Computed values

Compound & Symmetry & Case & observed & Theory & Remark & Result \\
\hline
PbSiC$_2$ & P3m1 & - & - & DFT-LDA & - & lowest optical phonon frequency at Γ (imaginary shown as negative) 139.0 cm-1 \\
cuprite (dicopper oxide) & - & +1.5% biaxial strain parallel to (001) & - & rigid-ion Morse (force field) & - & elastic strain energy -0.479 meV per atom; average in-plane stress (tensile positive) -0.406 GPa \\
ordered Sc$_{0.5}$In$_{0.5}$N & C2/m & -1.5% biaxial strain parallel to (001) & - & r2SCAN meta-GGA & - & m$_h$* (harmonic average over directions) 0.546 m₀ \\
ordered InP$_{0.25}$As$_{0.5}$Sb$_{0.25}$ & Pm & -3% [010] uniaxial strain & - & MACE-MPA-0 (machine-learned potential) & - & cell volume per atom 30.0 Å³ per atom \\
MgHgZn2Te4 & P-4m2 & -1.5% uniaxial strain along [100] & - & DFT (PBE) & without LO-TO splitting & highest phonon wavenumber at q = 0 (without LO–TO splitting) 273 cm-1 \\
YHfC4 & Pmmm & +0.5% biaxial strain in the (001) plane & - & DFT (PBEsol) & - & calculated band gap 0.00 eV \\
stannite-type Cu$_2$FeGeSe$_4$ & - & - & - & HSE06 hybrid DFT & - & maximum atom-resolved spin moment 3.504 μ_B \\
ordered HgS$_{0.5}$Se$_{0.5}$ & P3m1 & - & - & WC & - & ΔH$_f$ -0.26 eV/atom \\
intermetallic Hf$_5$Ga$_3$ & P6$_3$/mcm & +2.4% biaxial strain parallel to (0001) & - & r2SCAN meta-GGA & - & calculated band gap 0.00 eV \\
hafnium vanadium niobium nitride (HfVNb$_2$N$_4$) & P2/m & - & - & DFT-LDA & - & unit-cell edge length a 5.254 Å; unit-cell parameter b 3.058 Å; lattice parameter c 5.325 Å; mass per unit volume 9.705 g/cm3; average distance from each atom to its closest neighbor 2.134 Å; conventional unit-cell parameter β 109.5 deg \\
tantalum niobium vanadium nitride (Ta$_2$Nb$_2$VN$_5$) & C2/m & - & - & DFT (PBEsol) & - & smallest first-neighbour distance of tantalum 2.108 Å; distance from tantalum to the furthest atom in its first coordination sphere 2.183 Å \\
BiSbTa$_2$O$_4$S$_4$ & - & sheet & - & DFT (PBEsol) & - & average distance from each atom to its closest neighbor 2.185 Å; z$_{max}$ − z$_{min}$ of the atomic positions 2.646 Å; unit-cell edge length a 6.786 Å; unit-cell parameter b 13.06 Å; ⟨d$_{NN}$⟩ (Sb site, 3-fold coordination) 2.492 Å \\
manganese iron germanide (MnFe$_2$Ge) & R-3m & -3% biaxial strain parallel to (0001) & - & DFT (PBE) & doubtful & strain along the (0001) plane normal 1.988 % \\
Tl$_2$Al$_2$SO$_3$ & R-3m & - & - & r2SCAN meta-GGA & - & calculated min. direct gap 2.236 eV \\
δ′-dititanium nitride & I4$_1$/amd & - & Ti2N (P42/mnm): formation enthalpy = -397.4 kJ/mol (handbook value quoted as experimental) & SCAN & doubtful: it includes the strain energy of another functional's geometry & ΔH$_f$ -1.46 eV/atom \\
Ge$_2$BiSb$_3$Te$_8$ & Pm & - & - & r2SCAN meta-GGA & - & unit-cell edge length a 7.375 Å; unit-cell parameter b 4.299 Å; lattice parameter c 14.25 Å; mass per unit volume 6.515 g/cm3; average distance from each atom to its closest neighbor 2.881 Å; conventional unit-cell parameter β 101.0 deg \\
ordered Zr$_{0.25}$Ti$_{0.75}$O$_2$ & P3m1 & - & - & DFT (PBE) & - & unit-cell edge length a 6.054 Å; lattice parameter c 9.923 Å; mass per unit volume 1.913 g/cm3; average distance from each atom to its closest neighbor 1.828 Å \\
BaSrHf2O6 & Amm2 & - & - & DFT (PBEsol) & - & calculated band gap 3.65 eV \\
intermetallic YIn$_3$ & Pm-3m & pressurized to 10 GPa & - & DFT (PBEsol) & - & electronic DOS in a window of about ±0.2 eV centered on the Fermi energy 0.428 states/eV per atom \\
ordered Ga$_{0.5}$Al$_{1.5}$BN$_3$ & P3m1 & - & - & HSE06@PBE & - & calculated min. direct gap 4.879 eV \\
half-Heusler TiCoSb & F-43m & at 6 GPa & - & LDA+U+SOC & - & cell volume per atom 15.2 Å³ per atom \\
hafnium zirconium oxide (HfZr$_2$O$_6$) & C2 & - & - & DFT (PBE) & - & ΔH$_f$ -3.23 eV/atom \\
intermetallic LiAg$_2$Cd & Fm-3m & - & - & r2SCAN meta-GGA & - & electronic DOS in a window of about ±0.2 eV centered on the Fermi energy 0.286 states/eV per atom; average Fermi velocity 12.44 10⁵ m/s \\
Cs$_2$SnBrI$_5$ & I4mm & - & Cs2SnBrI5 (alloy, Fm-3m): optical gap = 1.38 eV (film, UV-vis-NIR absorption edge) & DFT (PBEsol) & doubtful: the gap is so narrow that the bands may be crossed or inverted & calculated min. direct gap 0.015 eV \\
PtVGeSi & Pm & - & - & SCAN & - & electronic DOS in a window of about ±0.2 eV centered on the Fermi energy 0.559 states/eV per atom \\
SrVF5 & C2/c & - & - & PBE+U & - & maximum atom-resolved spin moment 1.900 μ_B \\
ordered Mg$_{0.5}$Cd$_{0.5}$I$_{1.25}$Cl$_{0.75}$ & - & sheet, biaxial in-plane strain ε = +4% & - & HSE06 hybrid DFT & - & valence band maximum below the vacuum level 7.03 eV \\
potassium strontium arsenide (K$_5$Sr$_2$As$_3$) & I4/mmm & - & - & DFT (PBE) & - & cell volume per atom 36.8 Å³ per atom \\
ordered GaSe$_{0.25}$S$_{0.75}$ & P3m1 & +0.8% biaxial strain parallel to (0001) & - & HSE06@PBE & - & calculated min. direct gap 1.949 eV \\
Ti$_3$Mo$_3$C$_2$N$_4$ & P-3m1 & - & - & r2SCAN meta-GGA & - & electronic DOS in a window of about ±0.4 eV centered on the Fermi energy 0.430 states/eV per atom \\
Ga2CO & P-6m2 & - & - & SevenNet-l3i5 (machine-learned potential) & - & lowest optical phonon frequency at Γ (imaginary shown as negative) 113.3 cm-1 \\
rhodium platinum oxide (RhPtO$_4$) & Cmmm & - & - & DFT (PBEsol) & doubtful: the average over energy may be far from the value at the Fermi level itself, and can even change the other way & electronic DOS in a window of about ±0.2 eV centered on the Fermi energy 0.649 states/eV per atom \\